Computed values

1. orthorhombic CrVO4 (Cmcm, No. 63), start: r²SCAN: G₀W₀@r²SCAN band gap by G0W0 from r2SCAN 3.20 eV, least direct gap within one spin by G0W0 from r2SCAN 3.36 eV, splitting of the conduction edge between the spins by G0W0 from r2SCAN 0.00 eV, splitting of the valence edge between the spins by G0W0 from r2SCAN 0.00 eV; vs expt.: band gap = 2.62 eV (orthorhombic CrVO4-type (phase III), powder, 300 K, optical absorption)